First-principles data

Formula, Space group, System, Functional, Remark, Result, expt.
MgZnSn₂O₆, Pmc2₁, -, rigid-ion Morse (force field), -, atomic volume 11.0 Å3/atom, -
TaNb3C2N2, Pmm2, -2.25% biaxial strain in the (100) plane, PBE+SOC, "doubtful: the k-mesh, or the interpolation on it, may be too coarse", average DOS within approximately ±0.2 eV of the Fermi level 0.440 states/eV per atom, -
Ge₂ZrTiO₆, I4mm, -, MACE-MPA-0 (machine-learned potential), -, atomic volume 14.2 Å3/atom, -
chromic bromide (CrBr₃), -, "two-dimensional crystal, biaxial in-plane strain ε = +0.5%", optB86b-vdW, -, magnetization M 0.75 μB per atom, -
Sr₂RuPbO₆, P4/mmm, -, MACE-MPA-0 (machine-learned potential), without LO-TO splitting, highest Γ-point phonon frequency 725 cm⁻¹, -
hafnium trisulphide (HfS₃), P2₁/m, "(001) biaxial strain, ε = +4.5%", PBE+D3(BJ), -, calculated lowest direct bandgap 1.213 eV, "HfS3 (monoclinic ZrSe3-type, P21/m): smallest direct gap 2.3 eV (nanostructure, UV-vis-NIR absorption)"
CdHgSSe, R3m, at 1 GPa, Stillinger-Weber (force field), -, atomic volume 26.0 Å3/atom, -
boron nitride (BN), -, "two-dimensional crystal, biaxial in-plane strain ε = +2.4%", DFT-PBE, -, minimum optical phonon frequency ω_min at the Γ point (imaginary modes negative) 806.6 cm⁻¹, -
Cd3Ag5, Pm, -, SevenNet-0 (machine-learned potential), -, atomic volume 19.3 Å3/atom, -
InBSb₂, R3m, under an applied pressure of 4.5 GPa, AM05, -, calculated bandgap 0.00 eV, -
iron platinum (FePt), Pm-3m, -, DFT-r2SCAN, not the ground state, magnetization M 1.80 μB per atom, FePt (P4/mmm): saturation moment per atom 1.7 μB (magnetization)
wurtzite aluminum monophosphide, P6₃mc, sheared by +2.25% between the [11-20] and [0001] axes, AM05, -, calculated lowest direct bandgap 2.268 eV, "unstrained AlP (zincblende, F-43m): smallest direct gap 3.63 eV (at zone centre, extrapolated to 0 K)"